With HISS, we obtain for a slab cut parallel to the (010) plane of calcium aluminum silicide (Ca2AlSi) (about 11 Å thick (on the ordered crystal's own axes), with Li for the outermost Ca) a WF of 3.99 eV.

Calculations on the (11-20) face of rhombohedral Fe-Co compound Fe6Co (space group R-3) (10.5 Å film) with r²SCAN yield a WF of 4.29 eV.

Calculations on a slab cut parallel to the (100) plane of Ca-Zn-Ga compound CaZnGa3 (about 8 Å thick, with Eu for the outermost Ca) with HSE yield a WF of 3.90 eV.

Calculations on the (100) face of tetragonal barium iridium oxide (Ba2IrO4) (space group I4/mmm) (4.0 Å film) with SCAN+rVV10 yield a WF of 2.67 eV.

Calculations on the (100) face of tetragonal ScGeO (space group P4/nmm) (9.2 Å film) with GGA-PBEsol yield a WF of 3.61 eV.

Calculations on the (10-10) face of hexagonal Sc-Zr-In compound ScZrIn (space group P6_3/mmc) (4.3 Å film) with rev-vdW-DF2 yield a WF of 3.60 eV.

With GGA-PBEsol, we obtain for the (11-20) face of hexagonal hafnium gold zinc nitride (Hf4AuZnN2) (space group P-6m2) (8.0 Å film) a WF of 3.38 eV.

Calculations on an ultrathin sheet of trigonal MnSeF (space group P3m1) (4 layers) with rVV10 (remark: doubtful) yield a WF of 5.27 eV.

With r2SCAN+rVV10, we obtain for the (110) face of cubic Mg-Sc-Pd compound Mg2ScPd (space group F-43m) (4.7 Å film) a WF of 3.82 eV.

Calculations on the (100) face of monoclinic Rh-Cu compound Rh5Cu (space group C2/m) (11.9 Å film) with HSE yield a WF of 4.27 eV.

With vdW-DF2, we obtain for the (11-20) face of trigonal Ru-Ni-Cu compound Ru2NiCu5 (space group P3m1) (6.4 Å film) a WF of 4.65 eV.

With HSE, we obtain for the (10-10) face of hexagonal dimagnesium silicide (space group P-62m) (6.1 Å film) a WF of 3.97 eV.

With HISS+SOC, we obtain for a slab cut parallel to the (110) plane of Lu-Cd compound LuCd (about 13 Å thick, with In for the outermost Cd) a WF of 4.06 eV.

Calculations on the (11-20) face of rhombohedral titanium aluminum carbide (Ti2AlC) (space group R3m) (7.6 Å film) with GGA-PBEsol yield a WF of 3.16 eV.

In experiments on V (Im-3m), the work function is 4.3 eV. Calculations on the (001) surface of V (space group Pm-3n) (8.9 Å film) with DFT-LDA yield a WF of 4.50 eV.

With GGA-PBEsol, we obtain for the (11-20) face of trigonal Ni-Ag-Cu-Al compound Ni2AgCuAl6 (space group P3m1) (6.2 Å film) a WF of 4.62 eV.

With r2SCAN+SOC, we obtain for the (10-10) surface of YAlSi (space group P-62m) (12.1 Å film) a WF of 3.05 eV.

With DFT-LDA, we obtain for the (110) face of cubic Sc-Ag-Zn compound ScAgZn2 (space group F-43m) (11.3 Å film) a WF of 4.27 eV.

Calculations on a slab cut parallel to the (001) plane of Ag-Cu compound Ag4Cu (about 9 Å thick ({111} on the underlying cubic axes), with Li for the outermost Ag) with WC yield a WF of 3.16 eV.

Calculations on a slab cut parallel to the (110) plane of gold tin antimonide (Au3Sn2Sb) (about 13 Å thick (on the ordered crystal's own axes), with In for the outermost Sn) with HISS yield a WF of 4.26 eV.

With rev-vdW-DF2, we obtain for an ultrathin sheet of trigonal PdSeS (space group P3m1) (3 layers) (remark: doubtful) a WF of 5.14 eV.

Calculations on the (100) surface of HfNi2Cu (space group I4/mmm) (7.5 Å film) with GGA-PBEsol yield a WF of 4.26 eV.

With HSE12s, we obtain for Ga replacing Sn in a sheet of zirconium tin selenide (ZrSnSe4) (25% Ga) a WF of 6.66 eV.

Calculations on Ti replacing Nb in a sheet of NbAsSe5 (1 in 4) with TM (remark: doubtful) yield a WF of 4.72 eV.

With HSE, we obtain for a slab cut parallel to the (001) plane of Zr-Ag-Al compound ZrAgAl (about 11 Å thick (on the ordered crystal's own axes)) a WF of 3.83 eV.

Calculations on the (100) face of triclinic Ag-Zn-Al compound Ag3Zn4Al4 (space group P-1) (14.1 Å film) with r2SCAN+SOC yield a WF of 4.40 eV.

With HISS, we obtain for the (100) surface of TiTa2W2Mo4 (space group C2/m) (6.4 Å film) a WF of 4.36 eV.

With r²SCAN, we obtain for the (10-10) surface of Mg4Pt2PdAu (space group R-3m) (6.5 Å film) a WF of 3.96 eV.

Calculations on the (100) face of tetragonal Mg-Y-Au compound Mg2YAu2 (space group I4/mmm) (8.1 Å film) with r²SCAN yield a WF of 3.65 eV.

With GGA-PBEsol, we obtain for the (11-20) face of trigonal Fe-Co-Ni compound Fe2CoNi3 (space group P-3m1) (3.7 Å film) a WF of 4.46 eV.

Calculations on the (010) face of monoclinic Ti-Co-Ni-Al compound TiCoNi4Al4 (space group Cm) (4.1 Å film) with vdW-DF2 yield a WF of 4.49 eV.

Calculations on the (110) face of tetragonal Ni-Al compound NiAl5 (space group P4/mmm) (5.9 Å film) with r2SCAN+rVV10 yield a WF of 4.55 eV.